{"formula": "CoNi4Sc", "sg": "F-43m", "xc": "DFT (r2SCAN)", "atomic volume [Å3/atom]": 12.3}
{"formula": "AgNiSn6", "sg": "R-3", "xc": "hybrid DFT (HSE06)", "atomic volume [Å3/atom]": 24.2}
{"formula": "SrAsH", "sg": "R3m", "case": "+0.75% biaxial strain in the (0001) plane", "xc": "hybrid DFT (HSE06)", "atomic volume [Å3/atom]": 22.6}
{"formula": "CsH2PO4", "sg": "Fdd2", "xc": "DFT (PBEsol)", "atomic volume [Å3/atom]": 14.4, "experimental value": "CsH2PO4 (P21/m): volume 14.67 Å³/atom (diffraction)"}
{"formula": "SSe2Te3Ti3", "sg": "P3m1", "xc": "r2SCAN+rVV10", "atomic volume [Å3/atom]": 24.4}
{"formula": "Mo2Te8TiV", "sg": "Pmm2", "xc": "r2SCAN+rVV10", "atomic volume [Å3/atom]": 26.1}
{"formula": "F6LiRb2Rh", "sg": "Fm-3m", "xc": "PET-MAD-S 1.6+D3(BJ) (machine-learned potential)", "atomic volume [Å3/atom]": 13.7}
{"formula": "As3Ga2In2N", "sg": "P3m1", "xc": "DFT (PBEsol)", "atomic volume [Å3/atom]": 22.4}
{"formula": "CoPt7", "sg": "I4/mmm", "case": "(001) biaxial strain, ε = +0.8%", "xc": "SOGGA", "atomic volume [Å3/atom]": 14.5}
{"formula": "Al3As3InSb", "sg": "P3m1", "xc": "PBE0", "atomic volume [Å3/atom]": 25.7}
{"formula": "Cd3SeTe3Zn", "sg": "P3m1", "xc": "DFT (r2SCAN)", "atomic volume [Å3/atom]": 32.0}
{"formula": "AsBaLi2P", "sg": "I4mm", "xc": "DFT (PBEsol)", "atomic volume [Å3/atom]": 20.6}
{"formula": "Mn6Te5S", "sg": "R3", "xc": "PET-OMat-S (machine-learned potential)", "remark": "doubtful: it relaxed to a cell whose proportions differ from the given one's by over 8%", "atomic volume [Å3/atom]": 22.1}
{"formula": "Nb3TiSi2Sn2", "sg": "P-3m1", "case": "P-3m1 order with 20% unlike pairs", "xc": "MACE-MPA-0 (machine-learned potential)", "atomic volume [Å3/atom]": 18.9}
{"formula": "C24H20Si", "sg": "P-421c", "case": "-1% biaxial strain in the (110) plane", "xc": "rVV10", "atomic volume [Å3/atom]": 9.4, "experimental value": "unstrained C24H20Si (P-421c): volume 10.29 Å³/atom (293 K, diffraction)"}
{"formula": "C18H12P4", "sg": "P-1", "xc": "PET-OMat-S+D3(BJ) (machine-learned potential)", "atomic volume [Å3/atom]": 12.4}
{"formula": "anticotunnite dimagnesium silicide", "case": "at p = 4 GPa", "xc": "DFT (PBEsol)", "atomic volume [Å3/atom]": 18.3, "experimental value": "Mg2Si (Fm-3m) at ambient pressure: volume 21.22 Å³/atom (diffraction)"}
{"formula": "Al5Y4Zn", "sg": "Amm2", "case": "uniaxially strained by +1% along [100]", "xc": "DFT (r2SCAN)", "atomic volume [Å3/atom]": 22.4}
{"formula": "CdHgMgSe3", "sg": "P3m1", "xc": "DFT (PBEsol)", "atomic volume [Å3/atom]": 27.8}
{"formula": "C4H8N2OS", "sg": "P2_1/c", "case": "at p = 4 GPa", "xc": "sX-LDA", "atomic volume [Å3/atom]": 7.5, "experimental value": "C4H8N2OS (P21/c) at ambient pressure: volume 10.29 Å³/atom (298 K, diffraction)"}
{"formula": "TlSe-type GaInSe2", "case": "at p = 1 GPa", "xc": "N12", "atomic volume [Å3/atom]": 24.3}
{"formula": "CoMn2Ni", "sg": "P-6m2", "xc": "DFT (r2SCAN)", "remark": "doubtful: the run may have ended in a false, metastable or unconverged electronic or spin state", "atomic volume [Å3/atom]": 10.2}
{"formula": "Mo6Ta2W", "sg": "C2/m", "xc": "EAM (force field)", "atomic volume [Å3/atom]": 16.1}
{"formula": "CuMn4V5", "sg": "P4/mmm", "case": "at p = 3 GPa", "xc": "DFT (PBEsol)", "atomic volume [Å3/atom]": 11.5}
{"formula": "IrTiZr", "sg": "Imma", "case": "(001) biaxial strain, ε = -0.5%", "xc": "DFT (r2SCAN)", "atomic volume [Å3/atom]": 17.4}
{"formula": "Ge2Pt2Zn", "sg": "P-3m1", "case": "at p = 8 GPa", "xc": "r2SCAN+SOC", "atomic volume [Å3/atom]": 15.9}
{"formula": "Hg3S2Te2Zn", "sg": "P3m1", "xc": "DFT (r2SCAN)", "atomic volume [Å3/atom]": 29.0}
{"formula": "AgB2Ba2O6", "sg": "C2/m", "xc": "DFT (r2SCAN)", "atomic volume [Å3/atom]": 14.3}
{"formula": "Ca2HgO3", "sg": "P-3m1", "xc": "SevenNet-0+D3(BJ) (machine-learned potential)", "atomic volume [Å3/atom]": 14.1}
{"formula": "GaSF", "sg": "Amm2", "xc": "HSE06+D3", "atomic volume [Å3/atom]": 20.6}
{"formula": "HfTiPd4", "sg": "Pmma", "xc": "DFT (PBEsol)", "atomic volume [Å3/atom]": 15.6}
{"formula": "PdPtV6", "sg": "Pm-3", "xc": "DFT (r2SCAN)", "atomic volume [Å3/atom]": 13.7}